According to HSE, monoclinic Mg$_{4}$CuGaO$_{6}$ (magnesium copper gallium oxide) in #10 (under 4 GPa pressure) has a computed VBM–CBM gap of 2.2 eV.
At the PBE+D3(BJ)+SOC level, InSb-I shows a computed VBM–CBM gap of 0.0 eV. In the lab, InSb (F-43m) shows a band gap of 0.17 eV (ZnS type, 298 K).
According to GGA-PBEsol, trigonal SnSi$_{5}$C$_{6}$ in #156 (-1.5% uniaxial deformation along [0001]) has a computed VBM–CBM gap of 0.7 eV.
At the r2SCAN0 level, orthorhombic FeAsCl in #31 (under 5 GPa pressure) shows a computed VBM–CBM gap of 2.4 eV.
According to GW (G0W0 from PBE), hexagonal NaTlO (sodium thallium oxide) in #186 (+1% biaxial strain parallel to (0001)) has a computed VBM–CBM gap of 1.6 eV.
According to HSE06@PBE, 1T-HfS$_{2}$ in #164 has a computed VBM–CBM gap of 1.7 eV. Experiment gives it a band gap of 1.96 eV.
At the r2SCAN+rVV10 level, trigonal Se in #154 (-1% biaxial strain parallel to (0001)) shows a computed VBM–CBM gap of 1.0 eV. In the lab, unstrained Se (grey (trigonal), P3121) shows a band gap of 1.8 eV.
At the LDA (VWN) level, a 2D sheet of VSnS$_{4}$ (vanadium tin sulfide) (biaxially strained in plane by +2%) shows a computed VBM–CBM gap of 0.0 eV.
At the GFN1-xTB (tight binding) level, monoclinic GeSi$_{2}$N$_{4}$ in #6 (-3.6% biaxial strain parallel to (100), zero out-of-plane strain) shows a computed VBM–CBM gap of 4.5 eV.
At the GGA-PBEsol level, monoclinic YScIn$_{2}$N$_{4}$ (yttrium scandium indium nitride) in #10 shows a computed VBM–CBM gap of 1.8 eV.
According to GGA-PBE, SrBaZr2O6 in Fm-3m has a computed VBM–CBM gap of 3.2 eV.
At the LDA level, rhombohedral GeTiO$_{3}$ in #148 shows a computed VBM–CBM gap of 1.2 eV.
According to GGA-PBEsol, trigonal MgCd$_{2}$S$_{2}$Se in #156 has a computed VBM–CBM gap of 1.0 eV.
At the HSE level, cinnabar HgTe (under 0.5 GPa pressure) shows a computed VBM–CBM gap of 1.0 eV. In the lab, HgTe (zincblende, F-43m) at ambient pressure shows a band gap of 0.0 eV (298 K, zero-gap, direct).
According to mBJ, 2H-AlN (+2% uniaxial deformation along [0001]) has a computed VBM–CBM gap of 5.3 eV. Experimentally, unstrained AlN (2H wurtzite, P63mc) has a band gap of 6.3 eV (direct).
At the GW (G0W0 from LDA) level, cubic SrTiO$_{3}$ in #221 (shear strain of +1.5% between the [110] and [001] directions) shows a computed VBM–CBM gap of 3.3 eV. In experiments on unstrained SrTiO3 (cubic perovskite, Pm-3m), the band gap is 3.2 eV.
At the HSE06@PBE level, tetragonal KNbO$_{2}$S in #99 shows a computed VBM–CBM gap of 3.1 eV.
According to PBEsol0, YScAl2N4 in Pmm2 has a computed VBM–CBM gap of 2.5 eV.
At the HSE06@PBE level, In4S5Se in C2 (+1% uniaxial strain along [100]) (remark: doubtful: the step to a band edge, which was taken from another method's bands, may not hold here) shows a computed VBM–CBM gap of 1.3 eV.
At the GW (G0W0 from PBE) level, cubic Ba$_{2}$ZrTiO$_{6}$ (barium zirconium titanium oxide) in #225 (+0.5% biaxial strain parallel to (001)) shows a computed VBM–CBM gap of 3.7 eV. When unstrained Ba2ZrTiO6 (alloy, Pm-3m) is measured, the band gap is 3.3 eV (diffuse reflectance).
According to LDA, hexagonal intermetallic CoAg in #187 (-1.2% uniaxial deformation along [11-20]) has a computed VBM–CBM gap of 0.0 eV.
According to GGA-PBEsol, tetragonal intermetallic MoRu in #123 (using the NbRu cell parameters) has a computed VBM–CBM gap of 0.0 eV. Experiment gives unstrained Mo0.5Ru0.5 (alloy) a band gap of 0 eV (a metal, no gap).
At the PBE0@PBE level, Hf3N2O3 in Cmcm shows a computed VBM–CBM gap of 5.4 eV.
According to GGA-PBE, cubic perovskite CsCdCl$_{3}$ (-1.5% biaxial strain parallel to (001)) has a computed VBM–CBM gap of 1.7 eV. Experimentally, unstrained CsCdCl3 (P63/mmc) has an optical gap of 4.75 eV (optical absorption).
At the HSE06@PBE level, B4 MgSe shows a computed VBM–CBM gap of 3.4 eV. In experiments on MgSe (zincblende, F-43m), the band gap is 4.0 eV.
At the GGA-PBE level, tetragonal Ni$_{2}$PCl in #115 shows a computed VBM–CBM gap of 0.0 eV.
At the GGA-PBE level, monoclinic GeSi$_{3}$ in #6 (-4.5% biaxial strain parallel to (001)) shows a computed VBM–CBM gap of 0.0 eV.
According to PBE0@PBE, hexagonal LiBr (lithium bromide) in #186 (using the LiCl cell parameters) has a computed VBM–CBM gap of 7.4 eV. Experiment gives unstrained LiBr (NaCl structure, Fm-3m) a band gap of 7.6 eV.
According to PBEsol0, CdZnO2 in P3m1 (-1.5% biaxial strain in the (0001) plane, other dimensions held) has a computed VBM–CBM gap of 2.1 eV.
According to PBE0@PBE, monoclinic HfZrS$_{4}$ (hafnium zirconium sulfide) in #10 (-2% biaxial strain parallel to (100)) has a computed VBM–CBM gap of 2.1 eV.
At the HSE03 level, trigonal GeSi$_{5}$ in #157 shows a computed VBM–CBM gap of 0.8 eV.
At the vdW-DF-C09 level, TiGeSi in C2/c (+2% uniaxial strain along [001], other dimensions held) shows a computed VBM–CBM gap of 0.0 eV.